Simulation summary

Task: estimate the DFT (r2SCAN) result for Ga2Ir3Mn (Cmmm).
Answer: atomic volume 14 Å3/atom

Q: What does DFT (r2SCAN) give for AgAl5Ga8 (I-4)?
A: The atomic volume is 18 Å3/atom.

Q: What does DFT (r2SCAN) give for CaPt2SiZn (P4/nmm)?
A: The atomic volume is 18 Å3/atom.

Task: estimate the DFT (r2SCAN) result for Ba6NiRh (R-3).
Answer: atomic volume 47 Å3/atom

Q: What does DFT (r2SCAN) give for Pr3Rh4Sn13 (Pm-3n)?
A: The atomic volume is 23 Å3/atom.
Experimentally, it has a volume of 22.80 Å³/atom (diffraction).

Q: What does DFT (r2SCAN) give for Ge3Ni2Sc (I4/mmm)?
A: The atomic volume is 15 Å3/atom.

Task: estimate the DFT (r2SCAN) result for GaNi12Sb3 (P4/mmm).
Answer: atomic volume 12 Å3/atom

Task: estimate the r2SCAN+rVV10 result for Na3Pr2NdSe6 (C2/m).
Answer: atomic volume 27 Å3/atom